DFT results

Cd$_{4}$ZnS$_{3}$Se$_{2}$ (R3m), +2.4% (0001) biaxial strain by PBEsol -> atomic volume 25.7 Å^3/atom
In2Ga2NAs3 (Pm), +0.5% biaxial strain in the (100) plane by LDA -> atomic volume 21.5 Å^3/atom
SnSb$_{2}$Te$_{4}$ (R$\bar{3}$m) by rev-vdW-DF2 -> atomic volume 32.6 Å^3/atom; vs lab value: volume 31.94 Å³/atom (diffraction)
Hf3Ti2N5 (R-3m), -1.5% biaxial strain in the (0001) plane by PET-OMAD-S (machine-learned potential) -> atomic volume 10.4 Å^3/atom
cesium lead trichloride (CsPbCl$_{3}$) (Amm2) by PBEsol -> atomic volume 34.3 Å^3/atom; vs lab value: CsPbCl3 (Pm-3m): volume 35.22 Å³/atom (diffraction)
Ti4IrAu3 (P4/mmm) by MACE-MPA-0 (machine-learned potential) -> atomic volume 16.7 Å^3/atom
WC-type niobium mononitride by PW91 -> atomic volume 11.2 Å^3/atom; vs lab value: volume 10.44 Å³/atom (diffraction)
PbSn$_{4}$Te$_{5}$ (I4/mmm) by vdW-DF -> atomic volume 36.5 Å^3/atom